Compound, Space group, Case, experiment, Theory, Result
ZrMg2O4, "Imma, no. 74", +3% uniaxial deformation along [010], -, PBEsol, a-axis length 6.039 Å; b-axis length 6.496 Å; c 8.505 Å; density ρ 4.058 g/cm³; ⟨dNN⟩ 2.044 Å; shortest O–neighbor distance in the first coordination shell 2.014 Å
ordered CuIn0.5Ga0.5O2, "P-3m1, no. 164", -, -, PBEsol, a-axis length 3.138 Å; c 11.54 Å; density ρ 6.338 g/cm³; ⟨dNN⟩ 1.899 Å
Al6WTi, "P4/mmm, no. 123", -, -, r2SCAN, a-axis length 3.798 Å; c 8.393 Å; density ρ 5.398 g/cm³; ⟨dNN⟩ 2.686 Å
WNbS4, "Cm, no. 8", -1.5% uniaxial deformation along [010], -, r²SCAN+D3(BJ), a-axis length 12.24 Å; b-axis length 3.206 Å; c 5.672 Å; density ρ 6.122 g/cm³; ⟨dNN⟩ 2.415 Å; shortest S–neighbor distance in the first coordination shell 2.409 Å
Cd2SbVO6, Cmc21, -, -, PBE+U, a-axis length 8.968 Å; b-axis length 11.76 Å; c 5.314 Å
ordered In0.5Ga0.5P, "P3m1, no. 156", -, -, PBE, a-axis length 4.041 Å; c 13.36 Å; density ρ 4.333 g/cm³; ⟨dNN⟩ 2.450 Å
Ga6PN5, "P31m, no. 157", "(0001) biaxial strain, ε = +1.5%", -, PBEsol, a-axis length 5.786 Å; c 5.327 Å; density ρ 5.584 g/cm³; ⟨dNN⟩ 1.995 Å; shortest P–neighbor distance in the first coordination shell 2.289 Å; longest center-to-vertex distance in the P coordination polyhedron 2.302 Å
post-perovskite calcium iridate, -, -, "a = 3.147, b = 9.869, c = 7.302 Å (298 K, diffraction, on the paper's own axes)", PBEsol, a-axis length 3.174 Å; b-axis length 9.676 Å; c 7.247 Å; density ρ 8.365 g/cm³; ⟨dNN⟩ 2.061 Å
ordered Ti0.5Zr0.5Se2, "R-3m, no. 166", at a pressure of 10 GPa, -, r2SCAN, a-axis length 4.809 Å; c 34.31 Å; density ρ 6.595 g/cm³; ⟨dNN⟩ 2.569 Å; average distance from the Se site to its first coordination shell 2.967 Å
CaCd2As2, P-3m1, -, "a = 4.391, c = 7.184 Å (CaAl2Si2 type, X-ray diffraction), density 5.74 g/cm³ (CaAl2Si2 type, X-ray density, X-ray diffraction)", PBE, a-axis length 4.454 Å; c 7.238 Å; density ρ 5.539 g/cm³; ⟨dNN⟩ 2.809 Å
brannerite-type thorium titanate, -, -, "a = 9.822, b = 3.824, c = 7.036 Å (on the paper's own axes), density 6.08 g/cm³ (synthetic, solid-state reaction at 1610 C, X-ray diffraction)", r2SCAN, a-axis length 9.851 Å; b-axis length 3.822 Å; c 7.050 Å; density ρ 6.066 g/cm³; ⟨dNN⟩ 1.937 Å; β angle of the conventional unit cell 119.1 °
Ca3PbF8, Cmmm, +1.5% biaxial strain in the (001) plane, -, PBE, a-axis length 8.092 Å; b-axis length 11.50 Å; c 3.917 Å; density ρ 4.369 g/cm³; ⟨dNN⟩ 2.412 Å; shortest Pb–neighbor distance in the first coordination shell 2.531 Å
ordered Ge0.75Si0.25O2, "C2, no. 5", +2% uniaxial deformation along [100], -, PBE, a-axis length 7.348 Å; b-axis length 7.156 Å; c 7.182 Å; density ρ 3.289 g/cm³; ⟨dNN⟩ 1.709 Å; shortest O–neighbor distance in the first coordination shell 1.635 Å
VTiO4, "Cmmm, no. 65", -0.5% uniaxial deformation along [001], -, PBEsol, a-axis length 6.451 Å; b-axis length 6.511 Å; c 2.860 Å; density ρ 4.500 g/cm³; ⟨dNN⟩ 1.916 Å; shortest V–neighbor distance in the first coordination shell 1.906 Å
β-copper(I) tetraiodomercurate(II), "I-42m, no. 121", +1.2% uniaxial deformation along [110], "unstrained Cu2HgI4 (tetragonal (red), I-42m): density 6.116 g/cm³; unstrained Cu2HgI4 (β, I-42m): a = 6.078, c = 12.254 Å", PBE, a-axis length 6.195 Å; c 12.83 Å; density ρ 5.635 g/cm³; ⟨dNN⟩ 2.675 Å; shortest Cu–neighbor distance in the first coordination shell 2.637 Å; longest center-to-vertex distance in the Cu coordination polyhedron 2.642 Å
VInP2Br2, "P-6m2, no. 187", -1% uniaxial deformation along [1-100], -, PBE+D3(BJ), a-axis length 3.644 Å; c 11.76 Å; density ρ 4.720 g/cm³; ⟨dNN⟩ 2.599 Å; shortest V–neighbor distance in the first coordination shell 2.386 Å; longest center-to-vertex distance in the V coordination polyhedron 2.392 Å